[r²SCAN+rVV10] TeS2 [R-3m]: formation energy = 0.09 eV atom⁻¹
[r²SCAN] Mn6CoRu [P4/mmm]: calculated density = 7.51 g/cm3, E_hull (compound itself excluded from the hull) = 29 meV/atom, cohesive energy per atom = 3.93 eV atom⁻¹, DOS at EF = 0.42 per eV per atom
[r²SCAN] rock-salt tantalum mononitride(3 1 1) surface (remark: perhaps lowered by a distortion): γ_surf = 1.20 J m-2
[HSE] Ni6O7 [P-1]: formation energy = -1.30 eV atom⁻¹
[HSE] VCuAs2S6 [P1]: calculated electronic band gap = 1.72 eV
[r²SCAN] MnAl3 intermetallic [P-1], (0 1 1) surface: γ_surf = 1.19 J m-2
[HSE06 with spin-orbit coupling] calcium zinc antimonide CaZn2Sb2 [P-3m1]: calculated electronic band gap = 0.26 eV [observed: band gap = 0.26 eV (polycrystal, thermal gap from the Seebeck maximum)]
[the RPA on a reaction (on r²SCAN's orbitals)] potassium magnesium hydride [Pm-3m], reaction: emptying_H2: RPA mean reaction energy for full H2 release = 1.23 eV per molecule
[r²SCAN] A-type Y2O3 [P-3m1], (0001) surface: γ_surf = 0.91 J m-2 [observed: Y2O3 (cubic, Ia-3): mean surface energy = 1.66 J/m² (surface enthalpy)]
[HSE] Sr2Sn intermetallic [Fm-3m]: formation energy = -0.67 eV atom⁻¹
[r²SCAN+U] molybdenum dioxide [Pnma]: formation energy = -1.97 eV atom⁻¹ [observed: MoO2 (monoclinic, P21/c): formation enthalpy = -587.9 kJ/mol, or -2.031 eV/atom (298 K)]
[HSE] cesium dysprosium copper sulfide CsDy2Cu3S5 [Cmcm] (remark: 4f levels left out): calculated electronic band gap = 2.41 eV
[r²SCAN] ScNiSn intermetallic [Pnma], (2 1 0) surface, NM calculation: γ_surf = 1.34 J m-2
[r²SCAN] potassium yttrium copper sulfide KY2CuS4 [Cmcm]: bulk modulus B = 58 GPa
[r²SCAN] mercury zinc sulfide Hg2ZnS3 [Cmc21]: calculated electronic band gap = 0.64 eV
[r²SCAN] magnesium zirconium oxide Mg2ZrO4 [P4322]: calculated density = 4.10 g/cm3, E_hull (compound itself excluded from the hull) = 63 meV/atom, cohesive energy per atom = 6.16 eV atom⁻¹